Simulation summary

formula & symmetry & system & theory & result & observed \\
\hline
BaSrOI2 & Ima2 & - & r2SCAN+rVV10 & magnetization M 0.0 μ_B/atom & - \\
LiPaO3 & Immm & - & DFT (r2SCAN) & density ρ 7.94 g/cm^3; cohesive energy E_c 6.62 eV per atom & - \\
Ta3As2O10F & C2 & - & r2SCAN+rVV10 & formation enthalpy -2.5 eV per atom & - \\
GdNpO4 & P4/mmm & - & DFT (r2SCAN) & calculated smallest direct gap 0.43 eV & - \\
MnCrO4 (manganese chromate) & Pc & - & r2SCAN+U & magnetization M 0.8 μ_B/atom & Mn0.5Cr0.5O2 (alloy, orthorhombically distorted rutile, CaCl2 type, Pnnm): saturation moment per atom = 0.107 μB \\
MgMn3As2 & P4/nmm & double counting: fixed, kelvin: 600 & PBEsol+DMFT at 600 K with a fixed double counting & percentage of magnetic-ion-derived states at the poorer edge of the DMFT gap E_g, reported as 0 if E_g is zero or set by a wide band 0.0 % & - \\
Tl2SnS3 & Pnma & - & DFT (r2SCAN) & magnetization M 0.0 μ_B/atom & - \\
NaPS3 & Cm & - & hybrid DFT (HSE06) & calculated smallest direct gap 1.05 eV; density ρ 2.19 g/cm^3; energy above the convex hull of competing phases 148 meV per atom & - \\
CoMn2F6 & P-1 & - & r2SCAN+U & formation enthalpy -2.7 eV per atom & - \\
Li2HfN2 & P-3m1 & - & DD-r2SCANH with spin-orbit coupling & calculated energy band gap 3.2 eV & - \\
LiCrVTe3 & R-3 & - & r2SCAN+rVV10 & formation enthalpy -0.7 eV per atom & - \\
Cs2Hf4O9 & C2/m & compare: mixture & DFT-LDA & LDA equilibrium volume 14.50 Å³ per atom; E_f (LDA) -3.382 eV per atom & - \\
EuBi2O4Cl & P4/mmm & - & DFT (PBE) & shear elastic modulus 28 GPa; elastic modulus 73 GPa & - \\
CaSnF6 & R-3 & - & DFT (r2SCAN) & shear elastic modulus 12.8 GPa; elastic modulus 23 GPa & - \\
Li2GeWO6 & C2 & - & hybrid DFT (HSE06) & calculated energy band gap 4.1 eV & - \\
tetragonal magnesium metasilicate garnet & - & - & DFT (r2SCAN) & incompressibility 164 GPa & bulk modulus = 161 GPa (garnet, 300 K) \\
KMnCl3 (potassium manganese chloride) & P63/mmc & - & r2SCAN+U+rVV10 & magnetization M 0.0 μ_B/atom & - \\
Cu3Zn2In3S8 & P-4 & - & hybrid DFT (HSE06) & calculated energy band gap 1.6 eV & - \\
Rh2CuSi & P4/mmm & - & DFT (r2SCAN) & magnetization M 0.0 μ_B/atom & - \\
manganese titanate-I & - & - & r2SCAN+U+rVV10 & mean atomic volume 11 Å³ per atom & volume = 10.89 Å³/atom (diffraction) \\
Be2PN3 & Cmc21 & - & a learned potential, on a structure that the potential relaxed and DFT didn't & equilibrium volume V_0 from ML force field relaxation only (no DFT relaxation) 7.72 Å³ per atom; ΔE_f with both energy and relaxation from an ML potential instead of DFT -1.116 eV per atom; energy relative to competing phases from a machine-learning potential, on a geometry optimized with the potential but not with DFT 36 meV per atom & - \\
MnO(OH) & Pmn21 & - & r2SCAN+rVV10 & formation enthalpy -1.7 eV per atom & MnO(OH) (monoclinic, P21/c): formation enthalpy = -577 kJ/mol (298 K) \\
Eu5Nb4VO20 & I41/a & - & DFT (r2SCAN) & mean atomic volume 13 Å³ per atom & - \\
Ca7NbSi2N9 & P21/m & - & DFT (r2SCAN) & magnetization M 0.0 μ_B/atom & - \\